First-principles data

Calculations on CuGePTe (R3m) with SevenNet-0 (machine-learned potential) yield a Hill shear modulus of 5.92 GPa, a Young's modulus (Voigt–Reuss–Hill average) of 17.17 GPa, a C$_{11}$ of 68.88 GPa, a C$_{12}$ of 61.41 GPa, a C$_{13}$ of 51.04 GPa and a C$_{33}$ of 70.27 GPa. Calculations on Ga$_{3}$InSb$_{2}$As$_{2}$ (R3m) with r²SCAN yield a cell volume per atom of 27.2 Å3/atom. Calculations on NiTe2 (Pnnm) with DFT-LDA yield a cell volume per atom of 21.8 Å3/atom. Measurements on NiTe2 (P-3m1) find a volume of 22.94 Å³/atom (diffraction). With HSE, we obtain for RhCo (Amm2) an average DOS within approximately ±0.2 eV of the Fermi level of 0.390 states/eV per atom, a spin polarization near E$_{F}$ of -45.08 % and a highest spin magnetic moment among all atomic sites of 2.412 Bohr magnetons. With r²SCAN, we obtain for NbTaGe$_{2}$Si$_{2}$ (Amm2) a bulk resistivity at room temperature of 11.3 micro-ohm cm. Calculations on cubic LaFeO3 (Pm-3m) with GGA-PBEsol yield an average DOS within approximately ±0.2 eV of the Fermi level of 0.489 states/eV per atom, a spin polarization near E$_{F}$ of -65.07 % and a highest spin magnetic moment among all atomic sites of 2.312 Bohr magnetons. Experiment gives LaFeO3 (orthorhombic perovskite, Pnma) an ordered moment of 4.4 μB (for Fe, neutron diffraction). With DSH, we obtain for In$_{2}$MgSe$_{4}$ (I$\bar{4}$2m) a calculated energy gap of 2.51 eV. Calculations on BiLaNa$_{2}$TeS$_{3}$ (Pm) (under uniaxial strain of +0.5% in the [001] direction) with GGA-PBEsol yield a static k value of 24.5. With optPBE-vdW, we obtain for In$_{2}$Ga$_{2}$As$_{2}$PSb (P2) a cell volume per atom of 27.7 Å3/atom. Calculations on SnZnCdSe$_{4}$ (I$\bar{4}$) with r²SCAN yield a static k value of 10.4. Calculations on AgLiZrHf (P4mm) with r²SCAN yield an average DOS within approximately ±0.2 eV of the Fermi level of 0.412 states/eV per atom, an isotropically averaged Drude plasma energy of 3.821 eV, an ab-plane unscreened plasma frequency of 3.986 eV, an intraband plasma energy for polarisation parallel to the c axis of 3.467 eV, a ρ × λ (directional average) of 20.01 10⁻¹⁶ Ω m² and a resistivity–mean free path product in the basal plane of 18.45 10⁻¹⁶ Ω m². With HSE, we obtain for NbAu4 (I4/m) (-2.4% uniaxial strain along [001]) a lowest optical phonon frequency at Γ (imaginary shown as negative) of 81.21 cm-1. With GGA-PBEsol, we obtain for V$_{2}$ZrScAs$_{2}$ (I4mm) a K$_{0}$ of 152 GPa. Calculations on Lu$_{2}$SrS$_{2}$H$_{4}$ (I4/mmm) (under uniaxial strain of +0.5% in the [100] direction) with r2SCAN+D3(BJ) yield a calculated energy gap of 0.62 eV. With DFT-LDA, we obtain for Sn4SSeTe2 (Pm) (remark: doubtful: it includes the strain energy of another functional's geometry) an E$_{f}$ of -0.33 eV atom⁻¹. With GAM, we obtain for AsSeCl (P6$_{3}$mc) (remark: doubtful: it includes the strain energy of another functional's geometry) an E$_{f}$ of -0.28 eV atom⁻¹.